First-principles data

Compound & Symmetry & System & Functional & Remark & Calculated band gap [eV] & experimental value \\
\hline
Cd2Zn4S3Se3 & P3m1, No. 156 & (10-10) plane strained biaxially by +1% & HSE06 & - & 1.62 & - \\
ordered Cs0.5Rb0.5LiS & P4mm, No. 99 & - & DD-RSH-CAM & - & 4.57 & - \\
Mo & Im-3m & -0.5% uniaxial strain along [110] & r²SCAN & - & 0.00 & unstrained Mo (Im-3m): band gap = 0 eV (a metal, no gap) \\
Sr2IrRhN2 & Pmmm, No. 47 & - & HSE06 & - & 0.00 & - \\
ordered Ba0.25Sr0.75NiSi & I4mm, No. 107 & under an applied pressure of 4 GPa & r²SCAN+SOC & - & 0.00 & - \\
MgCuAl & I4mm & on the lattice of MgZnAl & HSE06 & - & 0.00 & - \\
ordered Ga0.5Al0.5P0.75Sb0.25 & R3m, No. 160 & under +2.25% shear between [0001] and [1-100] & SCAN & - & 0.32 & - \\
Cd5Sn3Se8 & R-3m, No. 166 & - & vdW-DF-cx & - & 0.00 & - \\
SiBr4 & I-42m, No. 121 & - & HSE06+D3 & - & 5.52 & - \\
epsilon-MoO3 & - & +1.5% uniaxial strain parallel to [001] & r²SCAN+rVV10 & - & 2.29 & unstrained MoO3 (orthorhombic layered, Pnma): band gap = 3.0 eV \\
Zr2Ir3Cd2 & R-3m, No. 166 & - & HSEsol & - & 0.00 & - \\
InS & Pnnm & +1% biaxial strain in the (001) plane, other dimensions held & B1WC & - & 2.23 & unstrained InS (orthorhombic, Pnnm): band gap = 1.9 eV \\
Na2PbCdCl6 & R3 & - & evGW0@PBEsol & - & 5.55 & - \\
Sn3Se2Te & C2/c, No. 15 & fixed Pb3Se2Te cell & r²SCAN & doubtful: the gap is so narrow that the bands may be crossed or inverted & 0.05 & - \\
ordered Mg0.5Hg0.5Se & P3m1, No. 156 & - & HSE06 & - & 0.94 & - \\
Be5CdTe6 & P31m, No. 157 & - & M05-2X & - & 5.08 & - \\